DFT results

When hexagonal platinum monogermanide (P6$_{3}$/mmc) is calculated with r²SCAN, the D$_{calc}$ is 12.97 g cm⁻³, the mean NN distance is 2.591 Å, the cell length a is 3.832 Å, the lattice parameter c is 5.392 Å and the mean Pt-site bond distance (CN = 6) is 2.591 Å.
When rhombohedral Zn$_{5}$CdS$_{4}$Te$_{2}$ (R3) is calculated with GGA-PBEsol, the D$_{calc}$ is 4.981 g cm⁻³, the mean NN distance is 2.387 Å, the cell length a is 6.935 Å, the lattice parameter c is 19.76 Å and the mean Cd-site bond distance (CN = 4) is 2.570 Å.
We ran GGA-PBEsol on tetragonal CuRh$_{8}$ (I4/mmm) and found that its D$_{calc}$ is 12.25 g cm⁻³, its mean NN distance is 2.649 Å, its cell length a is 7.984 Å, its lattice parameter c is 3.771 Å and its mean Cu-site bond distance (CN = 12) is 2.670 Å.
We ran GGA-PBEsol on triclinic Sb$_{4}$As$_{2}$SeS$_{2}$ (P1) (Cm order) and found that its D$_{calc}$ is 5.647 g cm⁻³ and its mean NN distance is 2.693 Å.
We ran r²SCAN+D3(BJ) on Nb3TeBr7 (P3m1) and found that its D$_{calc}$ is 5.356 g cm⁻³, its mean NN distance is 2.632 Å, its cell length a is 7.184 Å, its lattice parameter c is 6.699 Å and its average distance from the Br site to the atoms in its nearest-neighbour shell is 2.668 Å.
We ran r²SCAN on Co4NiAg3 (R-3m) and found that its D$_{calc}$ is 9.571 g cm⁻³, its mean NN distance is 2.665 Å, its cell length a is 5.335 Å, its lattice parameter c is 13.05 Å and its mean Ag-site bond distance (CN = 12) is 2.666 Å.
We ran r²SCAN on rhombohedral FeSc$_{2}$CaS$_{6}$ (R-3) and found that its D$_{calc}$ is 3.010 g cm⁻³, its mean NN distance is 2.424 Å, its cell length a is 6.573 Å, its lattice parameter c is 16.73 Å and its mean S-site bond distance (CN = 4) is 2.572 Å.
When Zr2NbSb (Ama2) is calculated with r²SCAN, the D$_{calc}$ is 7.927 g cm⁻³, the mean NN distance is 2.812 Å, the cell length a is 5.494 Å, the lattice parameter b is 7.879 Å, the lattice parameter c is 7.686 Å and the mean Zr-site bond distance (CN = 14) is 3.201 Å.
We ran r²SCAN on trigonal RuCoFeGe (P3m1) (P3m1 order with 67% unlike pairs) and found that its D$_{calc}$ is 9.577 g cm⁻³, its mean NN distance is 2.484 Å, its cell length a is 4.136 Å and its lattice parameter c is 10.13 Å.
When orthorhombic SnAuBa (Pmmm) is calculated with GGA-PBEsol, the D$_{calc}$ is 8.227 g cm⁻³, the mean NN distance is 3.020 Å, the cell length a is 4.632 Å, the lattice parameter b is 4.712 Å, the lattice parameter c is 8.377 Å and the shortest Au nearest-neighbor distance is 2.736 Å.
When rhombohedral HgPb$_{3}$S$_{3}$Se (R3m) is calculated with r²SCAN, the D$_{calc}$ is 8.032 g cm⁻³, the mean NN distance is 2.927 Å, the cell length a is 4.196 Å, the lattice parameter c is 40.58 Å and the mean Hg-site bond distance (CN = 6) is 2.832 Å.
When trigonal Au$_{2}$Se (P-3m1) is calculated with r²SCAN, the D$_{calc}$ is 13.01 g cm⁻³, the mean NN distance is 2.713 Å, the cell length a is 3.801 Å, the lattice parameter c is 4.824 Å and the mean Au-site bond distance (CN = 6) is 2.724 Å.
We ran r²SCAN on tetragonal PtRu$_{4}$V$_{5}$ (P4/mmm) and found that its D$_{calc}$ is 10.27 g cm⁻³, its mean NN distance is 2.597 Å, its cell length a is 3.047 Å, its lattice parameter c is 14.88 Å and its mean Pt-site bond distance (CN = 14) is 2.828 Å.
When Ca2AsN3 (Cmc21) is calculated with HSE06, the D$_{calc}$ is 3.616 g cm⁻³, the mean NN distance is 1.984 Å, the cell length a is 11.11 Å, the lattice parameter b is 6.417 Å, the lattice parameter c is 5.080 Å and the mean Ca-site bond distance (CN = 4) is 2.415 Å.
When ZnTiO3 (I4/mcm) is calculated with HSE06, the D$_{calc}$ is 5.169 g cm⁻³, the mean NN distance is 1.971 Å, the cell length a is 5.308 Å, the lattice parameter c is 7.355 Å and the mean Zn-site bond distance (CN = 8) is 2.438 Å. Experimentally, ZnTiO3 (R-3) has a density of 5.12 g/cm³ (298 K).
We ran HSE06 on trigonal ZrYSbO$_{6}$ (P-31m) and found that its D$_{calc}$ is 5.459 g cm⁻³, its mean NN distance is 2.057 Å, its cell length a is 5.346 Å and its lattice parameter c is 9.779 Å.
When orthorhombic SnZrLi$_{8}$O$_{8}$ (Amm2) is calculated with HSE06, the D$_{calc}$ is 3.446 g cm⁻³, the mean NN distance is 1.947 Å, the cell length a is 6.374 Å, the lattice parameter b is 8.154 Å, the lattice parameter c is 7.297 Å and the mean Zr-site bond distance (CN = 4) is 1.971 Å.
When La2As (I4/mmm) is calculated with r²SCAN, the D$_{calc}$ is 6.746 g cm⁻³, the mean NN distance is 3.171 Å, the cell length a is 4.459 Å, the lattice parameter c is 17.46 Å and the mean As-site bond distance (CN = 9) is 3.250 Å.
We ran GGA-PBEsol on trigonal Sn$_{2}$InCo$_{9}$ (P-3m1) and found that its D$_{calc}$ is 9.697 g cm⁻³, its mean NN distance is 2.518 Å, its cell length a is 4.142 Å, its lattice parameter c is 10.17 Å and its mean In-site bond distance (CN = 14) is 2.702 Å.
When Hf2SnGeO8 (Pmmm) is calculated with r²SCAN, the D$_{calc}$ is 8.074 g cm⁻³, the mean NN distance is 1.971 Å, the cell length a is 6.267 Å, the lattice parameter b is 6.654 Å and the lattice parameter c is 6.670 Å.
We ran GGA-PBEsol on tetragonal hafnium silicon selenide (P4/nmm) and found that its D$_{calc}$ is 9.013 g cm⁻³, its mean NN distance is 2.663 Å, its cell length a is 3.583 Å, its lattice parameter c is 8.195 Å and its mean Hf-site bond distance (CN = 9) is 2.772 Å. Experimentally, HfSiSe (P4/nmm) has a density of 8.65 g/cm³ (tetragonal, X-ray density) and a = 3.63, c = 8.32 Å.
When rhombohedral TaTi$_{2}$MgO$_{6}$ (R3) is calculated with r²SCAN, the D$_{calc}$ is 6.198 g cm⁻³, the mean NN distance is 2.011 Å, the cell length a is 5.162 Å, the lattice parameter c is 13.83 Å and the mean Ti-site bond distance (CN = 6) is 2.049 Å.
When trigonal ZrHf$_{3}$S$_{2}$Se$_{6}$ (P3m1) is calculated with r²SCAN+D3(BJ), the D$_{calc}$ is 6.585 g cm⁻³, the mean NN distance is 2.627 Å, the cell length a is 3.724 Å, the lattice parameter c is 24.45 Å and the mean Zr-site bond distance (CN = 6) is 2.626 Å.
We ran r²SCAN on Pb2Si2CGe3 (Cmm2) and found that its D$_{calc}$ is 6.383 g cm⁻³, its mean NN distance is 2.229 Å, its cell length a is 7.142 Å, its lattice parameter b is 8.176 Å, its lattice parameter c is 6.242 Å and its mean Pb-site bond distance (CN = 4) is 2.718 Å.